Calculated properties

1. PbPdTi6 (Pm-3): vdW-DF (remark: doubtful: the average over energy may be far from the value at the Fermi level itself, and can even change the other way) average DOS within approximately ±0.2 eV of the Fermi level 1.105 states/eV per atom
2. ordered Cs0.5K0.5CdAs0.25P0.75 (Cm), at 1 GPa: CAM-B3LYP volume per atom 30 Å^3/atom
3. zircon LuO4V, +1.2% uniaxial strain along [001]: HSE calculated bandgap energy 4.4 eV; vs experiment: unstrained LuO4V (I41/amd): band gap = 3.79 eV (normal-incidence reflectance maximum)
4. GeMgO8P2 (C2/m): MACE-MPA-0+D3(BJ) (machine-learned potential) formation enthalpy -2.4 eV atom⁻¹
5. monoclinic HfO2, at 2 GPa: GGA-PBEsol (remark: without LO-TO splitting) highest-frequency Γ mode without LO–TO splitting 773 cm^-1; vs experiment: HfO2 (monoclinic, P21/c) at ambient pressure: highest zone-centre phonon = 774 cm⁻¹ (highest Raman-active mode, Raman spectroscopy)
6. CdHg5S4Se2 (P1): BEEF-vdW mixing enthalpy with respect to C2 Hg3S2Se and C2 Cd3S2Se 3.957 meV/atom
7. Ag7Cu (Fmmm): LDA average DOS within approximately ±0.2 eV of the Fermi level 0.267 states/eV per atom
8. CdS (R3m): PET-OMat-S (machine-learned potential) formation enthalpy -0.6 eV atom⁻¹; vs experiment: CdS (hexagonal, P63mc): formation enthalpy = -161.9 kJ/mol, or -0.839 eV/atom